Simulation summary

compound; symmetry; system; functional; theoretical smallest direct gap [eV]; measured
trigonal ordered GaTe0.5Se0.5; #164; -2.4% [0001] uniaxial strain; PBE+D3(BJ); 0.217; GaTe0.5Se0.5 (alloy, monoclinic, C2/m): band gap 1.8 eV (nanostructure, photoluminescence)
Mg2HfZrO6; I4/m; -; GGA-PBE; 2.128; -
orthorhombic ordered Ge0.5Si0.5O2; #65; (001)-plane biaxial strain: +0.8%; HSE06@PBE; 4.934; -
trigonal PdRb2C2; #164; (0001)-plane biaxial strain: +1.5%; r²SCAN; 1.626; unstrained PdRb2C2 (P-3m1): smallest direct gap 2.77 eV (powder, diffuse reflectance)
monoclinic ordered Cd0.5Zn0.5WO4; #3; (100)-plane biaxial strain: +0.8%; PBE0; 5.034; -
SnF2; Fm-3m; -; PBE+SOC; 3.328; -
Ga4Se3S; -; sheet; WC; 2.061; -
t-ZrO2; -; +2.4% axial strain along [001] at fixed cross-section; GGA-PBEsol; 4.129; ZrO2 (tetragonal, P42/nmc): smallest direct gap 5.87 eV (film, nanostructure, 5 nm layers in Al2O3 nanolaminate, Al2O3 absorption subtracted, optical transmission and reflection)
trigonal Zn3Cd2MgO6; #156; -; HSE; 1.647; -
InGa3PAs3; Pmm2; -3% uniaxial strain along [010]; HSE03; 0.772; -
trigonal ordered HfS0.5Se1.5; #156; -; PBE+D3(BJ); 1.220; HfS0.5Se1.5 (alloy, P-3m1): band gap 1.35 eV (300 K, optical absorption edge)
monoclinic ordered CuIn0.75Al0.25O2; #12; -; HSE; 2.183; -